Calculated properties

LuCrO3 (Pnma) by HSE06 -> volume 10.6 Å³ per atom
RbKSiO3 (C2/m) by r2SCAN -> volume 17.1 Å³ per atom
calcium-ferrite-type CaGa2O4 (Pnma) by r2SCAN -> volume 10.3 Å³ per atom [lab value: CaGa2O4 (P21/c): volume 13.29 Å³/atom (diffraction)]
TiP-type HfAs (P6_3/mmc) by r²SCAN+rVV10 -> volume 19.5 Å³ per atom
Suzuki-type Li6MgBr8 (Fm-3m) by r²SCAN+rVV10 -> volume 21.5 Å³ per atom
Cu1 In3 P2 Te2 (P-4m2) by r2SCAN -> volume 27.9 Å³ per atom
Au6 Bi2 Ca1 (P3m1) by r2SCAN -> volume 21.4 Å³ per atom
Cs3 H5 Mn1 (I4/mcm) by r2SCAN -> volume 24.2 Å³ per atom
ScNi2Ge3 (I4/mmm) by r2SCAN -> volume 15.5 Å³ per atom
Ag2ZnSiTe4 (I-4) by r2SCAN -> volume 29.9 Å³ per atom
Rb2Th2Te5 (Cmce) by r²SCAN+rVV10 -> volume 37.1 Å³ per atom
Li2TiN2 (P-3m1) by r2SCAN -> volume 8.7 Å³ per atom
SmCr4Al8 (I4/mmm) by r2SCAN -> volume 16.4 Å³ per atom
C1 Ga2 V3 (P4_132) by r2SCAN -> volume 12.0 Å³ per atom
Nb2V2CoNi (Amm2) by r2SCAN -> volume 13.9 Å³ per atom
alpha-sodium manganese dioxide by r²SCAN+U+rVV10 -> volume 10.6 Å³ per atom [lab value: volume 10.70 Å³/atom (diffraction)]